crystal; symmetry; system; method; remark; result; observed
Cu2MgF6; P-31m; -; GGA-PBEsol; -; magnetic moment 0.22 μB/atom; -
TiCu2Pt; P4/mmm; on the lattice of TiRu2Pt; GGA-PBEsol; -; "mean distance to the nearest neighbour 2.696 Å; mean distance from the Cu site to its 12 nearest neighbours 2.707 Å"; -
Cu2HPSe4; P1; -; GGA-PBEsol; -; electron effective mass 0.12 m_e; -
ZnNa2SiSe4; I-4; -; HSE06 hybrid DFT; -; formation energy -0.93 eV/atom; -
Zn2BeMgSe4; I-42m; -; HSE06 hybrid DFT; -; electron effective mass 0.17 m_e; -
AgBaBr6; C2/m; -; GGA-PBEsol; -; formation energy -1.02 eV/atom; -
SrLi2In2P2; R-3m; -; GGA-PBEsol; -; formation energy -0.51 eV/atom; -
Ag3Au4Pd; I4/mmm; +1.2% biaxial strain in the (001) plane; SevenNet-l3i5 (machine-learned potential); -; "energy relative to the unstrained cell 1.265 meV/atom; mean in-plane stress, positive in tension 0.912 GPa"; -
BaC4O4; I41/amd; -; HSE06 hybrid DFT; -; volume 17.2 Å³/atom; BaC4O4 (I4/mcm): volume = 13.94 Å³/atom (diffraction)
Cu5Ag4Co; P3m1; -; MS-PBEl; -; magnetic moment 0.18 μB/atom; -
In2PdNi5; I4/mmm; -; r2SCAN meta-GGA; without LO-TO splitting; highest zone-center phonon 268 cm-1; -
CuCoTa2; I4/mmm; -; EAM (force field); -; volume 13.9 Å³/atom; -